Simulation summary

r2SCAN run on SnMoS2Se2, 2D form finished: formation energy from the elements = -0.41 eV per atom
RPBE run on GePdNi2Si4 in Pm finished: average volume per atom = 15.4 Å³/atom
BLYP+D3 run on cubic ZnTe, ε_biax = +1.2% in the (001) plane finished: average volume per atom = 29.9 Å³/atom; vs expt.: unstrained ZnTe (F-43m): volume 28.22 Å³/atom (diffraction)
PBE run on ordered In0.4Sc0.6N in Immm finished: direction-averaged hole mass m_h (harmonic mean) = 0.447 m₀
r2SCAN run on ordered Hf0.5Zr0.5S2, 2D form finished: a-axis lattice constant = 3.665 Å, lattice parameter b = 12.69 Å, average nearest-neighbor distance ⟨d_NN⟩ = 2.548 Å, height difference Δz between the highest and lowest atoms = 2.890 Å, minimum first-shell distance around Hf = 2.539 Å, maximum distance from Hf to its first-shell neighbors = 2.546 Å
PBE+D2 run on ordered MnSe0.5Te0.5 in R3m (remark: not the ground state) finished: mean carrier speed at the Fermi energy = 1.668 10⁵ m/s, maximum spin magnetic moment on a single atom = 4.297 μ_B
r2SCAN run on zirconium telluride (ZrTe5), 2D form, ε_biax = +0.8% in plane finished: work function Φ = 4.52 eV
PBEsol run on SbAl3N2P2 in Pm, P = 20 GPa finished: average volume per atom = 12.6 Å³/atom